Crystal; Symmetry; Method; Result; expt.
CaAgAs; Pnma, orthorhombic; DFT-r2SCAN; magnetic moment per atom 0.00 Bohr magnetons per atom; -
NaTmHg4Tl2; Amm2, orthorhombic; DFT-r2SCAN; "ρ_calc 11.96 g/cm³; energy above the lowest-energy combination of other phases 28 meV per atom; electronic DOS g(EF) 0.44 per eV per atom"; -
LiAuTe; F-43m, cubic; a learned potential, at 300 K with vibrations, on a structure that the potential relaxed and DFT didn't; mean atomic volume at T = 300 K from a machine-learned force field with lattice vibrations 21.95 Å3/atom; -
BaSeO3 (barium selenite); P2_1/m, monoclinic; r2SCAN+rVV10; formation enthalpy -2.12 eV per atom; formation enthalpy = -1041 kJ/mol